{"compound": "SrCo2B2", "space_group": "Fddd, #70", "method": "DFT-PBEsol", "formation energy [eV per atom]": -0.27}
{"compound": "TaW4Mo4", "space_group": "I4/mmm, #139", "method": "EAM (force field)", "volume [Å³ per atom]": 16.0}
{"compound": "InGa2BSb4", "space_group": "R3m, #160", "system": "at a pressure of 2 GPa", "method": "DFT-HSE06", "calculated band gap [eV]": 0.00}
{"compound": "nickel oxide", "space_group": "I4/mmm, #139", "system": "↑↑↓", "method": "r²SCAN+rVV10", "magnetic moment [μB per atom]": 0.33}
{"compound": "AgAlGeS4", "space_group": "I-4, #82", "system": "+2% uniaxial deformation along [001]", "method": "SCAN0", "calculated band gap [eV]": 4.12}
{"compound": "Rb4KH5", "space_group": "R-3m, #166", "method": "TPSS", "remark": "doubtful: it includes the strain energy of another functional's geometry", "formation energy [eV per atom]": -0.20}
{"compound": "TlNiAlF6", "space_group": "P312", "system": "+3.6% biaxial strain in the (0001) plane", "method": "evGW@r²SCAN", "remark": "doubtful: the step to a band edge, which was taken from another method's bands, may not hold here", "calculated band gap [eV]": 9.75}
{"compound": "AgNaIn2Te4", "space_group": "I-42m", "method": "DFT-PBEsol", "remark": "doubtful: the gap is so narrow that the bands may be inverted", "electron effective mass [electron masses]": 0.05}
{"compound": "chalcopyrite zinc silicon arsenide", "system": "+3.6% uniaxial deformation along [001]", "method": "DFT-HSE06", "electron effective mass [electron masses]": 0.31}
{"compound": "InGaCdO4", "space_group": "R3m, #160", "method": "MACE-MPA-0 (machine-learned potential)", "formation energy [eV per atom]": -1.66}
{"compound": "α-lead fluoride", "method": "DFT-HSE06", "volume [Å³ per atom]": 16.6, "observed": "volume 15.91 Å³/atom (diffraction)"}
{"compound": "LaBrClI", "space_group": "P-1, #2", "method": "DFT (LDA)", "remark": "doubtful: it includes the strain energy of another functional's geometry", "formation energy [eV per atom]": -2.33}
{"compound": "perfluoronaphthalene (C10F8)", "system": "at a pressure of 1.5 GPa", "method": "TM", "calculated band gap [eV]": 3.06}
{"compound": "Co6PdRu", "space_group": "Pmm2, #25", "method": "DFT (LDA)", "density of states within about 0.2 eV of the Fermi level [states/eV per atom]": 1.174, "spin polarisation near the Fermi level [%]": -11.27, "largest spin moment on one atom [μB]": 1.588}
{"compound": "KLaZrSnO6", "space_group": "P-421m", "method": "DFT-r2SCAN", "formation energy [eV per atom]": -2.96}
{"compound": "Z phase (NbCrN)", "system": "under uniaxial strain of +1% in the [110] direction, other dimensions fixed", "method": "MACE-MPA-0 (machine-learned potential)", "energy relative to the unstrained cell [meV/atom]": 1.889, "uniaxial stress, positive in tension [GPa]": 5.248}
{"compound": "Ga2TaSbO8", "space_group": "Cmmm, #65", "system": "at a pressure of 6 GPa", "method": "AK13", "calculated smallest direct gap [eV]": 2.839}
{"compound": "Ba2SrCdTe4", "space_group": "P2/m, #10", "method": "DFT-HSE06", "electron effective mass [electron masses]": 0.17}
{"compound": "TiIrGe", "space_group": "P-6m2, #187", "method": "DFT-HSE06", "formation energy [eV per atom]": -0.82}
{"compound": "eta-TiNi3", "method": "DFT-r2SCAN", "volume [Å³ per atom]": 11.4, "observed": "volume 11.67 Å³/atom (diffraction)"}
{"compound": "La3SeO3", "space_group": "R-3", "method": "DFT-HSE06", "calculated smallest direct gap [eV]": 0.966}
{"compound": "Ag2SiTe3", "space_group": "Cm, #8", "system": "[100], [010] shear strain component = +6.75%", "method": "DFT-PBEsol", "density of states within about 0.4 eV of the Fermi level [states/eV per atom]": 0.404, "energy relative to the unstrained cell [meV/atom]": 1.082, "shear stress [GPa]": 0.256}
{"compound": "C18H10Cl2O2S2", "space_group": "P-1, #2", "method": "DFT (LDA)", "remark": "doubtful: it includes the strain energy of another functional's geometry", "formation energy [eV per atom]": -0.14}
{"compound": "nickel trialuminide", "space_group": "Pmmm, #47", "system": "-2.4% biaxial (010) strain at constant perpendicular cell length", "method": "DFT-r2SCAN", "mean distance to the nearest neighbour [Å]": 2.573, "shortest distance from Ni to its first shell of neighbours [Å]": 2.588, "longest distance from Ni to its first shell of neighbours [Å]": 2.699}